Simulation summary

SevenNet-l3i5 (machine-learned potential) run on Cu2TiSi in P4/mmm finished: shear modulus (Hill average) = 43.65 GPa, Young's modulus (Hill average) = 117.1 GPa, elastic constant C11 = 181.3 GPa, elastic constant C12 = 124.1 GPa, elastic constant C13 = 97.22 GPa, elastic constant C33 = 133.7 GPa
rVV10 run on BiSb3Te6 in Pm finished: shear modulus (Hill average) = 19.92 GPa, Young's modulus (Hill average) = 50.02 GPa, Poisson's ratio (Hill average) = 0.255; vs experimental value: BiSb3Te6 (alloy, R-3m): shear modulus 20 GPa (ultrasonic pulse-echo); Bi0.5Sb1.5Te3 (alloy, R-3m): Young's modulus 40.1 GPa (polycrystal, mechanically alloyed, spark plasma sintered, nanoindentation), Poisson's ratio 0.24 (polycrystal, zone melted, parallel to growth direction)
SevenNet-l3i5 (machine-learned potential) run on YSeF in P4/nmm finished: shear modulus (Hill average) = 40.96 GPa, Young's modulus (Hill average) = 107.6 GPa, elastic constant C11 = 148.3 GPa, elastic constant C12 = 86.17 GPa, elastic constant C13 = 68.79 GPa, elastic constant C33 = 127.1 GPa
SOGGA run on SnCd2SiAs4 in I-4 finished: shear modulus (Hill average) = 27.09 GPa, Young's modulus (Hill average) = 71.05 GPa, highest zone-centre vibration of the computed cell = 375.2 cm⁻¹, energy of mixing from CdSiAs2 and CdSnAs2 in the I-42d structure = 2.599 meV/atom, Poisson's ratio (Hill average) = 0.311, longitudinal speed of sound in a polycrystal = 4.255 km/s
PET-MAD-S 1.6 (machine-learned potential) run on Cu2Nb in Immm (remark: doubtful: it relaxed to a cell whose proportions differ from the given one's by over 8%) finished: shear modulus (Hill average) = 55.80 GPa, Young's modulus (Hill average) = 149.1 GPa, Poisson's ratio (Hill average) = 0.336, longitudinal speed of sound in a polycrystal = 5.046 km/s, transverse speed of sound in a polycrystal = 2.508 km/s, elastic Debye temperature = 349.9 K
MACE-MPA-0 (machine-learned potential) run on Hf3Sr2O8 in C2/m finished: shear modulus (Hill average) = 43.44 GPa, Young's modulus (Hill average) = 114.7 GPa, Poisson's ratio (Hill average) = 0.320, longitudinal speed of sound in a polycrystal = 4.862 km/s, transverse speed of sound in a polycrystal = 2.501 km/s, elastic Debye temperature = 335.0 K
PBEsol run on KAgB2O4 in Cm finished: shear modulus (Hill average) = 14.96 GPa, Young's modulus (Hill average) = 39.90 GPa, highest zone-centre vibration of the computed cell = 1261 cm⁻¹, Poisson's ratio (Hill average) = 0.334, longitudinal speed of sound in a polycrystal = 4.334 km/s, transverse speed of sound in a polycrystal = 2.164 km/s
MACE-MPA-0 (machine-learned potential) run on ZnCdMg2S4 in P-4m2 finished: shear modulus (Hill average) = 20.79 GPa, Young's modulus (Hill average) = 55.74 GPa, elastic constant C11 = 94.72 GPa, elastic constant C12 = 29.73 GPa, elastic constant C13 = 50.07 GPa, elastic constant C33 = 74.88 GPa
PBEsol run on In5N4Sb in I-4 finished: shear modulus (Hill average) = 38.40 GPa, Young's modulus (Hill average) = 102.5 GPa, elastic constant C11 = 141.9 GPa, elastic constant C12 = 74.70 GPa, elastic constant C13 = 87.52 GPa, elastic constant C33 = 145.6 GPa
HSE06+D3(BJ) run on Ge3Ga3Sb3Se2S in P31m finished: shear modulus (Hill average) = 23.70 GPa, Young's modulus (Hill average) = 58.41 GPa, highest zone-centre vibration of the computed cell = 310.6 cm⁻¹, energy of mixing from GeGaSbSe and GeGaSbS in the P3m1 structure = -1.390 meV/atom, Poisson's ratio (Hill average) = 0.232
PET-OMat-S (machine-learned potential) run on In5Al3As4Sb4 in R3m finished: shear modulus (Hill average) = 23.58 GPa, Young's modulus (Hill average) = 60.41 GPa, elastic constant C11 = 80.60 GPa, elastic constant C12 = 30.56 GPa, elastic constant C13 = 25.08 GPa, elastic constant C33 = 90.98 GPa
SevenNet-l3i5 (machine-learned potential) run on La2AuGe in Fm-3m finished: shear modulus (Hill average) = 13.93 GPa, Young's modulus (Hill average) = 39.05 GPa, elastic constant C11 = 76.28 GPa, elastic constant C12 = 60.82 GPa, elastic constant C44 = 20.66 GPa, Poisson's ratio (Hill average) = 0.401
rVV10 run on ZrRuI6 in P31m finished: shear modulus (Hill average) = 9.70 GPa, Young's modulus (Hill average) = 24.49 GPa, elastic constant C11 = 27.60 GPa, elastic constant C12 = 7.90 GPa, elastic constant C13 = 10.02 GPa
PBEsol run on NaK2SbO4 in I-4 finished: shear modulus (Hill average) = 8.04 GPa, Young's modulus (Hill average) = 22.12 GPa, elastic constant C11 = 75.27 GPa, elastic constant C12 = 18.11 GPa, elastic constant C13 = 31.00 GPa
PET-OMat-S (machine-learned potential) run on Ni2CoFe3Ge2 in Fmmm finished: shear modulus (Hill average) = 58.42 GPa, Young's modulus (Hill average) = 154.7 GPa, Poisson's ratio (Hill average) = 0.324, longitudinal speed of sound in a polycrystal = 5.112 km/s, transverse speed of sound in a polycrystal = 2.607 km/s, elastic Debye temperature = 381.9 K
MACE-MPA-0 (machine-learned potential) run on CaZrO3 in Cmcm finished: shear modulus (Hill average) = 57.05 GPa, Young's modulus (Hill average) = 149.5 GPa, Poisson's ratio (Hill average) = 0.310, longitudinal speed of sound in a polycrystal = 6.758 km/s, transverse speed of sound in a polycrystal = 3.546 km/s, elastic Debye temperature = 500.6 K; vs experimental value: CaZrO3 (Pnma): Young's modulus 180 GPa (ceramic)
HSE06 run on SnGaSb in P-3m1 finished: shear modulus (Hill average) = 29.11 GPa, Young's modulus (Hill average) = 72.38 GPa, elastic constant C11 = 87.14 GPa, elastic constant C12 = 26.74 GPa, elastic constant C13 = 23.85 GPa, elastic constant C33 = 100.2 GPa
PBEsol run on Mo4W2Nb3 in P-3m1 finished: shear modulus (Hill average) = 108.9 GPa, Young's modulus (Hill average) = 286.4 GPa, elastic constant C11 = 401.1 GPa, elastic constant C12 = 175.8 GPa, elastic constant C13 = 203.2 GPa, elastic constant C33 = 353.8 GPa
HSE06 run on Ga3InAs3Sb in P3m1 finished: shear modulus (Hill average) = 36.48 GPa, Young's modulus (Hill average) = 91.16 GPa, elastic constant C11 = 112.4 GPa, elastic constant C12 = 40.16 GPa, elastic constant C13 = 26.48 GPa, elastic constant C33 = 134.5 GPa
PET-OMAD-S (machine-learned potential) run on Ir2SrSi2 in I4/mmm finished: shear modulus (Hill average) = 85.89 GPa, Young's modulus (Hill average) = 206.2 GPa, elastic constant C11 = 261.4 GPa, elastic constant C12 = 94.87 GPa, elastic constant C13 = 62.47 GPa, elastic constant C33 = 136.2 GPa
MACE-MPA-0 (machine-learned potential) run on CaSb2SnO6 in R3 finished: shear modulus (Hill average) = 18.95 GPa, Young's modulus (Hill average) = 49.43 GPa, elastic constant C11 = 103.8 GPa, elastic constant C12 = 54.43 GPa, elastic constant C13 = 11.40 GPa, elastic constant C33 = 54.63 GPa
Stillinger-Weber (force field) run on Cd6S4SeTe in P3m1 finished: shear modulus (Hill average) = 33.96 GPa, Young's modulus (Hill average) = 84.95 GPa, elastic constant C11 = 103.4 GPa, elastic constant C12 = 35.16 GPa, elastic constant C13 = 31.20 GPa, elastic constant C33 = 108.8 GPa
PET-OMAD-S (machine-learned potential) run on InZrSc2 in P4/mmm (remark: doubtful: it relaxed to a cell whose proportions differ from the given one's by over 8%) finished: shear modulus (Hill average) = 29.75 GPa, Young's modulus (Hill average) = 77.55 GPa, elastic constant C11 = 108.7 GPa, elastic constant C12 = 22.72 GPa, elastic constant C13 = 62.49 GPa, elastic constant C33 = 81.67 GPa
PET-OMat-S+D3(BJ) (machine-learned potential) run on InAl6N7 in R3m finished: shear modulus (Hill average) = 113.2 GPa, Young's modulus (Hill average) = 282.1 GPa, elastic constant C11 = 358.8 GPa, elastic constant C12 = 109.1 GPa, elastic constant C13 = 77.46 GPa, elastic constant C33 = 423.4 GPa
PET-OMat-S (machine-learned potential) run on Al4Cu2Ag in Cmmm finished: shear modulus (Hill average) = 27.68 GPa, Young's modulus (Hill average) = 75.58 GPa, Poisson's ratio (Hill average) = 0.365, longitudinal speed of sound in a polycrystal = 5.004 km/s, transverse speed of sound in a polycrystal = 2.304 km/s, elastic Debye temperature = 309.3 K
PET-OMat-S (machine-learned potential) run on HgZn5S3Se3 in P3m1 finished: shear modulus (Hill average) = 26.63 GPa, Young's modulus (Hill average) = 69.26 GPa, elastic constant C11 = 97.91 GPa, elastic constant C12 = 38.47 GPa, elastic constant C13 = 34.28 GPa, elastic constant C33 = 111.3 GPa
PBEsol run on BaCaSbF in P4/nmm finished: shear modulus (Hill average) = 16.67 GPa, Young's modulus (Hill average) = 43.19 GPa, elastic constant C11 = 62.45 GPa, elastic constant C12 = 20.93 GPa, elastic constant C13 = 27.43 GPa
PBEsol run on KBa2SbO5 in Immm finished: shear modulus (Hill average) = 28.29 GPa, Young's modulus (Hill average) = 76.11 GPa, Poisson's ratio (Hill average) = 0.345, longitudinal speed of sound in a polycrystal = 4.667 km/s, transverse speed of sound in a polycrystal = 2.271 km/s
SevenNet-0 (machine-learned potential) run on SnAuAg in F-43m finished: shear modulus (Hill average) = 1.68 GPa, Young's modulus (Hill average) = 4.99 GPa, elastic constant C11 = 67.96 GPa, elastic constant C12 = 66.67 GPa, elastic constant C44 = 3.11 GPa, Poisson's ratio (Hill average) = 0.488
r2SCAN run on Al4RuMn3Mg4 in Immm (remark: doubtful) finished: shear modulus (Hill average) = 44.01 GPa, Young's modulus (Hill average) = 107.1 GPa, highest zone-centre vibration of the computed cell = 376.0 cm⁻¹, energy of mixing from MgRuAl and MgMnAl in the Pmmm structure = -19.23 meV/atom, Poisson's ratio (Hill average) = 0.217, longitudinal speed of sound in a polycrystal = 6.016 km/s
PBEsol run on Hg3Se2Te in P3m1 finished: shear modulus (Hill average) = 13.87 GPa, Young's modulus (Hill average) = 37.91 GPa, elastic constant C11 = 70.89 GPa, elastic constant C12 = 37.81 GPa, elastic constant C13 = 33.39 GPa, elastic constant C33 = 76.23 GPa
PET-OMat-S (machine-learned potential) run on SnHgN2 in I-42d finished: shear modulus (Hill average) = 43.51 GPa, Young's modulus (Hill average) = 115.0 GPa, elastic constant C11 = 142.3 GPa, elastic constant C12 = 88.98 GPa, elastic constant C13 = 91.63 GPa, elastic constant C33 = 139.3 GPa